Calculated properties

Crystal, Space group, Case, Method, Mean atomic volume [Å³/atom], experiment
tetragonal Pb2BiNbO6, P4/mmm, -, DFT-PBE, 16, -
trigonal WAlN2, P3m1, "biaxial ε∥ = +1.2%, (0001) plane", PET-OMAD-S (machine-learned potential), 11, -
Sn2Ge3, Cm, +0.75% biaxial strain in the (001) plane, DFT-r2SCAN, 28, -
rhombohedral CuIn, R-3m, -, DFT-PBE, 18, -
copper, -, -, optB86b-vdW, 12, volume 11.81 Å³/atom (diffraction)
rhombohedral PbSiAs2, R3m, "biaxial ε∥ = -1.5%, (0001) plane", PBE+D3(BJ), 28, -
orthorhombic Al3PAs2, Imm2, -1.5% [010] uniaxial strain, PBE+D3, 22, -
tetragonal CdZnTe2, P-4m2, -, DFT-PBE, 33, -
orthorhombic TaWO5, Amm2, -, DFT-PBEsol, 14, -
orthorhombic Hf3ZrO8, Amm2, "biaxial ε∥ = -0.8%, (100) plane", DFT-PBEsol, 11, -
orthorhombic GdAuAs, Pnma, -, PBE+U, 22, -
orthorhombic SnBi2Te4, Cmme, -, DFT-PBE, 36, -
orthorhombic TaNbMo2P4, Amm2, -, MACE-MPA-0 (machine-learned potential), 15, -
Ba2TiMoO6, P4/mmm, -, DFT-PBEsol, 13, -
α-LiFeO2-type lithium indium oxide, -, "biaxial ε∥ = +1.2%, (001) plane", PET-OMat-S (machine-learned potential), 11, -
rhombohedral Hf3Nb3Si2, R32, -, MACE-MPA-0 (machine-learned potential), 17, -
FeCo2Ni, P4/mmm, +3.6% biaxial strain in the (001) plane, DFT-PBEsol, 11, -
CrB-type nickel monoboride, -, +0.75% [001] uniaxial strain, DFT-PBEsol, 8, unstrained NiB (Cmcm): volume 8.02 Å³/atom (diffraction)
monoclinic Sc3AlO6, Cm, at a pressure of 4 GPa, PET-OMAD-S+D3(BJ) (machine-learned potential), 11, -
Hg2SeTe, R-3m, -, DFT-r2SCAN, 26, -
BaSnF6, R-3, +0.75% biaxial strain in the (0001) plane, DFT-r2SCAN, 15, -
Ba3PbSn4O12, Pmm2, -, DFT-PBEsol, 14, -
hexagonal ScMn6Sn3Si3, P-6m2, -, PET-OMat-S (machine-learned potential), 15, -
monoclinic Y5InN6, C2/m, -, PET-MAD-S 1.6 (machine-learned potential), 14, -